NiAs-type MoN (P63/mmc, No. 194), under uniaxial strain of +2.25% in the [0001] direction by SevenNet-l3i5 (machine-learned potential) → mean atomic volume 10.3 Å³/atom; vs expt.: unstrained MoN (P63mc): volume = 10.01 Å³/atom (diffraction)
Hg3SSeTe (Imm2, No. 44) by PET-OMat-S (machine-learned potential) (remark: without LO-TO splitting) → highest Γ-point phonon frequency 200 1/cm